First-principles data

PBE gives zinc-blende GaN a G_Hill of 102.5 GPa, an E_Hill of 256.4 GPa, an E − E_WZ of 5.25 meV/atom, a ν_VRH of 0.251 and a H_V (empirical estimate) of 15.47 GPa. Experiment gives it a Knoop hardness of 1830 kgf/mm² (zincblende). Experiment gives GaN (F-43m) a Young's modulus of 293 GPa (film, Berkovich nanoindentation). Experiment gives GaN (P63mc) a shear modulus of 123 GPa (isotropic average of measured elastic constants) and a Poisson's ratio of 0.23 (biaxial strain, survey of literature data, x-ray lattice strain).
PET-OMAD-S (machine-learned potential) predicts that ZrSiC2 (space group R3m, rhombohedral) has a G_Hill of 54.99 GPa, an E_Hill of 148.0 GPa, a C11 of 271.8 GPa, a C12 of 86.58 GPa, a C13 of 102.1 GPa and a C33 of 322.1 GPa.
PBE+D3(BJ) gives ZrSe2 (space group P-3m1, trigonal) a G_Hill of 26.28 GPa, an E_Hill of 63.25 GPa, a C11 of 109.4 GPa, a C12 of 21.54 GPa, a C13 of 9.31 GPa and a C33 of 48.59 GPa.
PBE predicts that hexagonal CdTe has a G_Hill of 13.69 GPa, an E_Hill of 36.55 GPa, a C11 of 56.15 GPa, a C12 of 29.69 GPa and a C13 of 23.60 GPa. Experiment gives CdTe (F-43m) a shear modulus of 13.9 GPa (polycrystal) and a Young's modulus of 37.3 GPa.
SevenNet-l3i5 (machine-learned potential) predicts that MnMoB8 (space group P2/m, monoclinic) has a G_Hill of 121.7 GPa and an E_Hill of 310.2 GPa.
MACE-MPA-0+D3(BJ) (machine-learned potential) predicts that GaInSSe (space group R3m, rhombohedral) has a G_Hill of 16.53 GPa, an E_Hill of 40.99 GPa, a C11 of 83.34 GPa, a C12 of 27.15 GPa, a C13 of 5.25 GPa and a C33 of 30.84 GPa.
PET-OMat-S (machine-learned potential) gives TaMnRhAl (space group F-43m) a G_Hill of 117.7 GPa, an E_Hill of 297.6 GPa, a C11 of 373.9 GPa, a C12 of 127.8 GPa, a C44 of 114.3 GPa and a ν_VRH of 0.264.
PBE+rVV10L predicts that GaSc3Ge (space group Pm-3m, cubic) has a G_Hill of 37.83 GPa, an E_Hill of 93.65 GPa, a C11 of 173.5 GPa, a C12 of 2.55 GPa, a C44 of 20.35 GPa and a ν_VRH of 0.238.
MACE-MPA-0 (machine-learned potential) gives ordered PtGe0.25Si0.75 (space group Pm, monoclinic) a G_Hill of 60.94 GPa and an E_Hill of 164.5 GPa.
Stillinger-Weber (force field) predicts that Cd2HgZnS4 (space group P3m1) (P3m1 order with 30% unlike pairs) has a G_Hill of 35.31 GPa, an E_Hill of 91.19 GPa, a C11 of 124.5 GPa, a C12 of 48.63 GPa, a C13 of 45.43 GPa and a C33 of 127.6 GPa.
PET-OMAD-S (machine-learned potential) gives Ga4PAsSb2 (space group R3m, rhombohedral) a G_Hill of 30.13 GPa, an E_Hill of 76.87 GPa, a C11 of 100.8 GPa, a C12 of 36.82 GPa, a C13 of 31.37 GPa and a C33 of 113.8 GPa.
MACE-MPA-0 (machine-learned potential) predicts that InLiO2 (space group R-3m, rhombohedral) has a G_Hill of 42.73 GPa, an E_Hill of 111.3 GPa, a C11 of 219.5 GPa, a C12 of 78.08 GPa, a C13 of 34.86 GPa and a C33 of 142.9 GPa.
PET-OMat-S (machine-learned potential) gives ThCoSn4 (space group Cmcm) (remark: doubtful: it relaxed to a cell whose proportions differ from the given one's by over 8%) a G_Hill of 26.51 GPa, an E_Hill of 71.59 GPa, a ν_VRH of 0.350, an isotropic aggregate V_P of 3.574 km/s, a polycrystalline transverse sound velocity of 1.716 km/s and a Debye characteristic temperature from elastic data of 200.4 K.
PBEsol+D3 gives rhombohedral CsGeCl3 (space group R3m, rhombohedral) (same cell size and shape as CsGeBr3) a G_Hill of 8.77 GPa, an E_Hill of 20.02 GPa, a C11 of 19.74 GPa, a C12 of 2.40 GPa and a C13 of 5.21 GPa.
PBE+D3(BJ) predicts that Ga3PAs2 (space group P3m1) has a G_Hill of 44.22 GPa, an E_Hill of 110.8 GPa, a C11 of 141.5 GPa, a C12 of 45.42 GPa and a C13 of 36.68 GPa.
SevenNet-l3i5 (machine-learned potential) gives BiTl3Se3 (space group R3m, rhombohedral) a G_Hill of 3.37 GPa, an E_Hill of 9.16 GPa, a C11 of 17.58 GPa, a C12 of 8.03 GPa, a C13 of 8.51 GPa and a C33 of 12.40 GPa.